DFT-LDA gives the (010) facet of LuO4Ta (space group Pc, #7) (5.0 Å thick layer) a VBM depth below vacuum of 7.8 eV. HSE06@PBE predicts that the (110) facet of Cl6CsKSn (space group F-43m, #216) (7.4 Å thick layer) has a VBM depth below vacuum of 8.2 eV. rev-vdW-DF2 gives the (0001) facet of β-N4Sn3 (space group P63/m, #176) (8.6 Å thick layer) a VBM depth below vacuum of 5.9 eV. Experiment gives N4Sn3 (Fd-3m) an ionisation energy of 5.9 eV (film). rev-vdW-DF2 predicts that a sheet of InGa2Se3 (space group Cm) (1 layer) (remark: doubtful) has a VBM depth below vacuum of 6.0 eV. HSE06@PBE predicts that the (0001) facet of α-quartz O2Si (7.3 Å thick layer) has a VBM depth below vacuum of 9.9 eV. When O2Si (amorphous) is measured, the ionisation energy is 9.4 eV. PW91 predicts that the (11-20) facet of ordered Ga0.5Al0.5P (space group R3m, #160) (9.6 Å thick layer) has a VBM depth below vacuum of 5.6 eV. PBE0@PBE predicts that the (110) facet of zincblende Si0.5Ge0.5 (H-terminated 7.9 Å slab) has a VBM depth below vacuum of 5.3 eV. rev-vdW-DF2 predicts that a nanosheet of S3W (space group P4/ncc, #130) (2-layer) has a VBM depth below vacuum of 5.9 eV. LAK gives the (10-10) facet of wurtzite MgO (11.4 Å thick layer) a VBM depth below vacuum of 5.7 eV. Experimentally, MgO (Fm-3m) has an ionisation energy of 6.7 eV (MIES). r²SCAN predicts that the (11-20) facet of Pb4Se5Sn (space group R-3m, #166) (8.7 Å thick layer) has a VBM depth below vacuum of 4.8 eV. DFT-LDA gives a nanosheet of 2H-Te2W (4-layer) a VBM depth below vacuum of 4.9 eV. GGA-PBE predicts that a nanosheet of ordered W0.5Mo0.5O3 (space group Pmc21, #26) (1-layer) (remark: doubtful) has a VBM depth below vacuum of 7.9 eV. GGA-PBEsol predicts that the (001) facet of theta-Al2O3 (21.9 Å thick layer) has a VBM depth below vacuum of 6.6 eV. DFT-LDA gives a nanosheet of ordered MoS1.5Se0.5 (space group Cm, #8) (1-layer) (remark: doubtful) a VBM depth below vacuum of 5.8 eV. GGA-PBE gives the (110) facet of O2PbSn (space group Imma, #74) (3.9 Å thick layer) a VBM depth below vacuum of 4.9 eV. GGA-PBEsol predicts that the (10-10) facet of SeSn3Te2 (space group P-3m1, #164) (7.6 Å thick layer) has a VBM depth below vacuum of 4.9 eV. r²SCAN gives the (001) facet of rutile-type CrO2 (7.2 Å thick layer) a VBM depth below vacuum of 6.5 eV. PBEsol+D3(BJ) gives a nanosheet of 4H-CdI2 (space group P63mc, #186) (2-layer) a VBM depth below vacuum of 6.3 eV. HSEsol gives a nanosheet of rhombohedral Sb2Te3 (1-layer) a VBM depth below vacuum of 5.3 eV. r²SCAN predicts that the (11-20) facet of Al3As2P (space group P3m1, #156) (9.9 Å thick layer) has a VBM depth below vacuum of 5.7 eV. r²SCAN gives the (001) facet of AgAsO2 (space group C2, #5) (18.9 Å thick layer) a VBM depth below vacuum of 5.3 eV. r²SCAN+rVV10 gives the (10-11) surface of CaZn2As2 (space group P-3m1) (9.7 Å film) a VBM depth below vacuum of 4.9 eV. GGA-PBEsol gives the (11-20) facet of ordered Ga0.5Al1.5O3 (space group R-3, #148) (4.8 Å thick layer) a VBM depth below vacuum of 6.9 eV. GGA-PBEsol predicts that the (010) facet of ordered Ge0.5SiSn0.5C (space group Cm, #8) (6.9 Å thick layer) has a VBM depth below vacuum of 4.8 eV. DFT-LDA predicts that a nanosheet of 1T-SSeSn (1-layer) (remark: doubtful) has a VBM depth below vacuum of 6.5 eV. HSE06@PBE gives a sheet of MoO3-II (space group P21/m) (1 layer) a VBM depth below vacuum of 9.6 eV. Measurements on MoO3 (Pnma) find an ionisation energy of 9.5 eV. optB86b-vdW gives a nanosheet of BiGeSbTe4 (space group R3m, #160) (2-layer) (remark: doubtful) a VBM depth below vacuum of 4.9 eV. GGA-PBE gives the (110) facet of zincblende HgSe (8.9 Å thick layer) a VBM depth below vacuum of 5.3 eV. Experimentally, HgSe (F-43m) has an ionisation energy of 5.8 eV (photoelectric threshold). GGA-PBE gives the (11-20) surface of CaMg2Bi2 (space group P-3m1) (4.8 Å film) a VBM depth below vacuum of 4.5 eV. DFT-LDA gives the (111) surface of vacancy-ordered double perovskite Cs2SnCl6 (space group Fm-3m) (18.6 Å film) a VBM depth below vacuum of 7.0 eV. DFT-LDA predicts that the (110) surface of MgV2O6 (space group C2/m) (9.6 Å film) has a VBM depth below vacuum of 7.6 eV. r²SCAN+D3(BJ) predicts that a nanosheet of orthorhombic PSi (1-layer) has a VBM depth below vacuum of 6.0 eV.